| crystal | symmetry | experiment | functional | result |
|---|---|---|---|---|
| MnSc2SnO6 | R3 | - | r2SCAN+U | stiffness matrix element C11 297 GPa; stiffness matrix element C12 151 GPa; stiffness matrix element C13 113 GPa; stiffness matrix element C33 243 GPa; stiffness matrix element C44 71.4 GPa; stiffness matrix element C14 10.2 GPa |
| Ba2PbO3 | No. 2 | - | r2SCAN shifted to the HSE06 gap | threshold energy for direct absorption of 1 per micrometer 3.92 eV; theoretical absorption threshold measured from the band-gap energy 0.28 eV; threshold energy for direct absorption of 10 per micrometer 4.22 eV; direct-transition absorption coefficient α(589 nm) 0.00 per μm; ideal solar cell efficiency for a 0.5 μm thick absorber with direct absorption only 0.1 % |
| C13H16O3Si | No. 9 | - | r2SCAN+rVV10 | me*[010] 9.6 m₀; me* at 11° from a 50 m₀ |
| Cl3F | Cmc21 | - | HSE06 | theoretical Eg^dir 4.04 eV; theoretical band gap with SOC 3.78 eV |
| Ag3AuTe2 | No. 2 | Ag3AuTe2 (cubic petzite, I4132): bulk modulus 52 GPa (powder, high-pressure XRD) | r2SCAN+rVV10 | incompressibility 34 GPa |
| Sr3In4 | No. 71 | - | r2SCAN | Bader volume averaged over Sr sites 23.0 Å^3; Bader volume averaged over In sites 41.4 Å^3 |
| YIrSn | No. 189 | - | r2SCAN | lightness in the CIE L*a*b* color space 72; CIELAB a* (+ red, − green) 0.00; CIELAB b* -5; metric chroma C*ab 5 |
| Sr2ZnFeO6 | No. 225 | - | HSE06 | theoretical energy band gap 0.00 eV |